Calculated properties

A (021)-oriented surface of monoclinic Ba$_{4}$As$_{2}$Te in No. 9 was studied in r2SCAN+rVV10, where its surface energy per unit area equals 0.7 J/m2.
Within DFT-HSE06, orthorhombic LiMg$_{2}$AlS$_{4}$ in No. 31 is found to have a calculated band gap of 5.0 eV.
orthorhombic CaInN in No. 51 was studied in DFT-r2SCAN, where its theoretical density equals 4.80 g/cm^3, its cohesive energy equals 3.67 eV atom⁻¹ and its density of states at the Fermi energy equals 0.17 per eV per atom.
Within DFT-r2SCAN, NdCoOsSi2 in I-4m2 (remark: 4f levels left out) is found to have a calculated band gap of 0.0 eV.
orthorhombic gallium arsenate in No. 62 was studied in r2SCAN+rVV10, where its net magnetization equals 0.0 μB per atom.
Within DFT-r2SCAN, monoclinic CaBi$_{4}$O$_{9}$ in No. 13 is found to have an E$_{form}$ of -1.4 eV atom⁻¹.
beta-calcium chromite was studied in DFT-r2SCAN, where its shear elastic modulus equals 114 GPa and its Young's modulus (Y) equals 287 GPa.
rhombohedral ZnAlMoO$_{4}$ in No. 160 was studied in DFT-r2SCAN, where its E$_{form}$ equals -2.3 eV atom⁻¹.
Within r2SCAN+rVV10, monoclinic Ti$_{3}$Ge$_{7}$TcSiF$_{32}$ in No. 8 is found to have an E$_{form}$ of -2.8 eV atom⁻¹.
rhombohedral PbCd$_{2}$Br$_{6}$ in No. 166 was studied in r2SCAN+rVV10, where its E$_{form}$ equals -1.0 eV atom⁻¹.
monoclinic Ca$_{2}$LuTaO$_{6}$ in No. 7 was studied in DFT-r2SCAN, where its average volume per atom equals 13 Å³/atom.
Within r2SCANh, orthorhombic Bi$_{4}$O$_{7}$ in No. 63 is found to have an average volume per atom of 15 Å³/atom. Measurements on Bi4O7 (P-1) find a volume of 15.47 Å³/atom (diffraction).
tetragonal LiTlI$_{4}$ in No. 82 was studied in r2SCAN+rVV10, where its E$_{form}$ equals -0.7 eV atom⁻¹.
hexagonal WSi$_{2}$N$_{4}$ in No. 194 was studied in r2SCAN+rVV10, where its calculated band gap equals 2.1 eV.
Within DFT-r2SCAN, the (001) surface of Ti2TaN3 in Immm is found to have a surface energy per unit area of 1.4 J/m2.
Within r2SCAN+rVV10, Bi2Hf5N4 in P-3m1 is found to have a B$_{0}$ of 105 GPa.
rhombohedral YSbI$_{6}$ in No. 146 was studied in DFT-HSE06, where its calculated band gap equals 3.2 eV.
Within DFT-r2SCAN, Pr2PdHfO7 in Imma is found to have an average volume per atom of 13 Å³/atom.
Within HISS, orthorhombic silicon carbide in No. 61 is found to have a calculated E$_{g}$ (HISS) of 3.87 eV and a calculated E$_{g}$^dir − E$_{g}$ (HISS) of 0.07 eV. In the lab, SiC (α, P63mc) shows a band gap of 3.0 eV (300 K).
Within HSE06+D3, monoclinic In$_{3}$P$_{3}$Se$_{4}$S$_{8}$ in No. 5 is found to have an E$_{form}$ of -0.4 eV atom⁻¹.
Mn3In2Cl8 in P63mc was studied in r2SCAN+rVV10, where its theoretical density equals 3.21 g/cm^3 and its cohesive energy equals 3.44 eV atom⁻¹.
Within r2SCAN+rVV10, a (100)-oriented surface of monoclinic Ga$_{4}$O$_{5}$F$_{2}$ in No. 12 is found to have an ionisation potential from a semi-local functional of 7.97 eV and a χ (semilocal DFT) of 4.78 eV.
orthorhombic YCoSi$_{2}$ in No. 63 was studied in DFT-r2SCAN, where its E$_{form}$ equals -0.7 eV atom⁻¹.
rhombohedral Mo$_{11}$N$_{16}$ in No. 166 was studied in DFT-r2SCAN, where its calculated band gap equals 0.0 eV.
Within r2SCAN+rVV10, a (100)-oriented surface of defect chalcopyrite zinc gallium telluride is found to have a surface energy per unit area of 0.6 J/m2.
Within DFT-r2SCAN, a (10-12)-oriented surface of hexagonal Ta$_{4}$Si$_{3}$N$_{8}$ in No. 194 is found to have a surface energy per unit area of 1.8 J/m2.
trigonal Na$_{2}$VCl$_{6}$ in No. 147 was studied in r2SCAN+rVV10, where its average volume per atom equals 24 Å³/atom.
Within DFT-r2SCAN, Mn2B in P4/nmm is found to have an E$_{form}$ of 0.0 eV atom⁻¹. Experiment gives Mn2B (tetragonal, I4/mcm) a formation enthalpy of -91.6 kJ/mol (298 K).
Within DFT-r2SCAN, monoclinic Ti$_{5}$N$_{6}$ in No. 12 is found to have an elongation of the crystal's equilibrium form of 1.01, a flatness of the minimum-surface-energy crystal shape of 1.01, a largest {hkl} Wulff area fraction of 65 %, a Wulff-averaged surface energy of 1.32 J/m2, an E$_{f}$ of a 5 nm nanoparticle of -1.670 eV atom⁻¹ and a sphericity of the Wulff shape of 0.82.
tetragonal BaTi$_{6}$O$_{12}$ in No. 87 was studied in DFT-HSE06, where its E$_{form}$ equals -3.2 eV atom⁻¹.
PbMnO3 in P63mc was studied in r2SCAN+U, where its calculated E$_{g}$^dir equals 2.42 eV.
Within DFT-r2SCAN, a (010)-oriented surface of orthorhombic VW in No. 74 is found to have a surface energy per unit area of 3.2 J/m2.